Ti₅Au₆Al [Immm, No. 71] by r2SCAN => mean Bader charge (Ti) 1.40 e, mean Bader charge (Au) -1.50 e, mean Bader charge (Al) 1.99 e
Au₄SnSb [P1, No. 1] by r2SCAN => calculated band gap 0.00 eV
Cs₃Rb₂CuSb₂ [R3̄m, No. 166] by HSE06 => calculated band gap 1.38 eV
CaPb₃Zr₄O₁₂ [P1, No. 1] by r2SCAN => calculated band gap with spin-orbit coupling 3.30 eV
Nb₂Pd₃S₈ [Pbam, No. 55] by HSE06 => calculated least direct gap 1.36 eV, calculated band gap with spin-orbit coupling 1.23 eV
Tl3U2VSe6 [C2/m] by r2SCAN+rVV10 => nearest neighbours (V–Se) 2.72 Å, nearest neighbours (U–Se) 2.86 Å, nearest neighbours (Tl–Se) 3.26 Å
YVSi [P4/nmm, No. 129] by r2SCAN => field gradient Vzz (Y) -2.48 ×10²¹ V/m², field gradient's asymmetry (Y) 0.00, field gradient Vzz (V) 0.47 ×10²¹ V/m², field gradient's asymmetry (V) 0.00, quadrupole coupling size (V) 0.596 MHz, highest NQR line (V) 0.128 MHz
KCuThSeS₂ [Cmcm, No. 63] by r2SCAN+rVV10 => distance to the next valence band 0.09 eV
Ga₂PoS₄ [I4/m, No. 87] by r2SCAN => hole mass (in the ab plane) 1.2 m_e, hole mass (along c) 1.0 m_e
SrAgAuIn [R3m, No. 160] by r2SCAN => states at the Fermi level 0.44 per eV per atom
Ni₇Rh₂Cu₂ [P1̄, No. 2] by r2SCAN => plasma frequency 4.27 eV, rms Fermi velocity 2.88 ×10⁵ m/s, resistivity times mean free path 11.1 ×10⁻¹⁶ Ω m², lowest plasma frequency 3.83 eV, highest plasma frequency 4.62 eV, resistivity times mean free path along best axis 9.96 ×10⁻¹⁶ Ω m²
CdSb₂O₆ [P3̄1m, No. 162] by HSE06 => calculated band gap 3.53 eV [experimental value: band gap 3.48 eV (powder, diffuse reflectance)]
BaCeI₄ [C2/c, No. 15] by HSE06 => calculated least direct gap 0.88 eV
MnCrGeO₆ [P4₂nm, No. 102] by r2SCAN+U => magnetic moment 0.00 μB/atom
Mg₂Rh₅Si₂As [P4/mbm, No. 127] by r2SCAN => electrons per atom (filled shells, As 4p) 3.6, band centre from the Fermi level (filled shells, As 4p) -4.60 eV
MgNiAu₂O₆ [C2/c, No. 15] by r2SCAN+U => sizes of spin moments (with spin-orbit coupling, Ni) 1.42 μB